Calculated properties

1. BiTlNa2 (space group #225): DFT (PBE) density 6.59 g/cm³, energy above competing phases -15 meV/atom, cohesive energy 1.98 eV/atom, states at Fermi level 0.02 per eV per atom
2. AlCaCsF6 (space group #216): DFT (PBE) formation energy -3.5 eV per atom
3. ZrMgS2 (space group #194), spin-unpolarized: DFT (r2SCAN) bulk modulus 108 GPa
4. RaBaFeTeO6 (space group Cccm): r²SCAN+U net magnetic moment 0.0 μB per atom
5. MgSe (space group P42/mnm): r²SCANh formation energy -1.5 eV per atom [experiment: MgSe (NaCl type (B1), Fm-3m): formation enthalpy = -272 kJ/mol (298 K)]
6. V2NiBeC2 (space group P-4m2): r²SCAN+rVV10 formation energy -0.3 eV per atom
7. Fe2ErSi2 (space group #139): DFT (PBE) bulk modulus 148 GPa
8. CoCl2 (space group #137): r²SCAN+U formation energy -1.0 eV per atom [experiment: CoCl2 (R-3m): formation enthalpy = -313 kJ/mol (298 K, assessed thermochemical data)]
9. Ga3VO12H12 (space group #1): r²SCAN+rVV10 density 3.85 g/cm³, energy above competing phases 26 meV/atom, cohesive energy 4.23 eV/atom
10. LiAsF6 (space group #166): DFT (r2SCAN) volume 15 Å³ per atom
11. CrAsSe (space group P213): DFT (PBE) density 5.95 g/cm³, energy above competing phases 52 meV/atom, cohesive energy 3.52 eV/atom
12. InO3H3 (space group #157): r²SCAN+rVV10 net magnetic moment 0.0 μB per atom
13. AuRb3Si4 (space group #59): r²SCAN+rVV10 volume 31 Å³ per atom
14. K3AuN6 (space group #164): r²SCAN+rVV10 net magnetic moment 0.0 μB per atom
15. Ta6Fe2Ni (space group I4/mcm): DFT (r2SCAN) shear modulus 68 GPa, Young's modulus 184 GPa
16. PtPdBaSb2 (space group #139): DFT (r2SCAN) bulk modulus 84 GPa
17. AuGd3O6 (space group #2): DFT (PBE) density 8.81 g/cm³, energy above competing phases -14 meV/atom, cohesive energy 5.95 eV/atom
18. Tl6PoO12 (space group #148): DFT (r2SCAN) formation energy -0.8 eV per atom
19. OsFeBa2O6 (space group #225): r²SCAN with spin-orbit coupling in second variation orbital moment of the most magnetic atom in r2SCAN 0.051 μB
20. NaTe3 (space group #165): DFT (r2SCAN) net magnetic moment 0.0 μB per atom
21. YbI2 (space group Pnma): hybrid DFT (HSE06) computed least direct gap 3.23 eV
22. ZrAl (space group R-3m): DFT (PBEsol) density 5.26 g/cm³, states at Fermi level 0.47 per eV per atom [experiment: ZrAl (Cmcm): density = 5.022 g/cm³ (X-ray density)]
23. rhombohedral GeTe, spin-unpolarized: DFT (r2SCAN) formation energy 0.0 eV per atom [experiment: GeTe (R3m): formation enthalpy = -33.5 kJ/mol]
24. Mn2CrOsO6 (space group R3): r²SCAN+U net magnetic moment 1.0 μB per atom